| formula | space group | experiment | theory | result |
|---|---|---|---|---|
| indium monosulfide | P6_3/mmc, #194 | InS (Pnnm): smallest direct gap = 2.45 eV (single crystal, 290 K, electroreflectance) | r2SCAN+rVV10 | theoretical least direct gap 1.25 eV |
| gamma-manganese(II) selenide | - | MnSe (P63mc): band gap = 3.5 eV (nanostructure, optical gap) | HSE06 hybrid DFT | theoretical least direct gap 3.33 eV; theoretical band gap with spin-orbit coupling 3.27 eV |
| PbNb2O6 | C2/c | - | r2SCAN+rVV10 | theoretical least direct gap 3.20 eV |
| AsS2 | P2_1, #4 | - | HSE06 hybrid DFT | theoretical least direct gap 2.06 eV |